half-Heusler ScAuSn by DFT-r2SCAN => unit-cell parameter a 6.464 Å, D$_{calc}$ 8.867 g/cm³, mean distance to the closest neighbouring atom 2.799 Å, mean interatomic distance between tin and its 4 nearest neighbouring atoms 2.799 Å; vs measured: a = 6.419 Å (X-ray diffraction)